Simulation summary

With GGA-PBEsol, we obtain for the (110) surface of MnFe2Si (Fm-3m) (7.7 Å film) (remark: doubtful) a work function of 4.9 eV.
With r²SCAN, we obtain for hexagonal close-packed Re a density of states within about 0.4 eV of the Fermi level of 0.784 states/eV per atom.
With r2SCAN+D3(BJ), we obtain for an arsenic atom occupying a carbon lattice site in 3C-GeC (1 in 16) (remark: doubtful) a net spin moment of the cell of 0.332 μB and a largest spin moment on one atom of 0.007 μB.
Calculations on W4MoN5 (Amm2) with GGA-PBEsol yield a density of states within about 0.4 eV of the Fermi level of 0.511 states/eV per atom.
Calculations on a neutral vacancy on the sulfur sublattice in ordered MoS0.5Se1.5 (P-3m1) (36-atom cell) with LDA yield a calculated gap between filled and empty levels of 0.000 eV.
With MACE-MPA-0 (machine-learned potential), we obtain for rock-salt PbS(110) (8.3 Å film) a surface energy of 0.2 J/m2.
With r²SCAN, we obtain for wurtzite AlN (P6_3mc) a lattice constant a of 3.105 Å and a lattice constant c of 4.975 Å. Experimentally, it has a = 3.111, c = 4.978 Å.
Calculations on V substituting for Mo in a sheet of WMoS4 (under +2% of biaxial strain in its plane, 25% V) with vdW-DF2 yield a calculated gap between filled and empty levels of 0.000 eV.
With GGA-PBE, we obtain for a cadmium atom occupying a silver lattice site in Heusler LiAg2Sn (Fm-3m) (12.5% Cd) (remark: doubtful: the k-mesh, or the interpolation on it, may be too coarse) a density of states within about 0.4 eV of the Fermi level of 0.215 states/eV per atom.
Calculations on a niobium atom occupying a tungsten lattice site in ordered W0.5Mo0.5SSe (P-6m2) (1 in 4) with GGA-PBEsol yield a calculated widest gap near the Fermi level of 0.581 eV and a calculated gap between filled and empty levels of 0.000 eV. Measurements on W0.5Mo0.5SSe (alloy, P63/mmc) find an optical gap of 1.74 eV (nanostructure, UV-Vis absorbance).
Calculations on a tin atom occupying a gallium lattice site in Li3Ga2 (R-3m) (1 in 14) with GGA-PBEsol yield a lattice constant a of 4.365 Å, a lattice constant c of 13.88 Å, a mean distance from the doped site to its 14 nearest neighbours of 2.941 Å and a change in volume per atom of 1.770 %.
With HSE06@PBE, we obtain for a neutral Mg-on-Zn antisite (site 2 of 3) in MgCd2Zn3O6 (P3m1) (36-atom cell) a calculated widest gap near the Fermi level of 1.876 eV and a calculated gap between filled and empty levels of 1.876 eV.
Calculations on TiGeSb (P4/nmm) with GGA-PBEsol yield a lattice constant a of 3.673 Å, a lattice constant c of 8.139 Å, a density of 7.327 g/cm³, a mean distance to the nearest neighbour of 2.717 Å and a shortest distance between two atoms of 2.597 Å. As measured, it has a = 3.702, c = 8.214 Å (295 K, diffraction).
With PBE+D4, we obtain for CuGaAl(110) (F-43m) (8.1 Å film) a calculated band gap of 0.0 eV.
With LDA, we obtain for CrPCl (P3m1) a volume of 17 Å³/atom.
With GGA-PBE, we obtain for Li3Ga2AlO6(100) (C2/m) (12.9 Å film) (remark: doubtful: it includes the strain energy of another functional's geometry) a surface energy of 1.6 J/m2.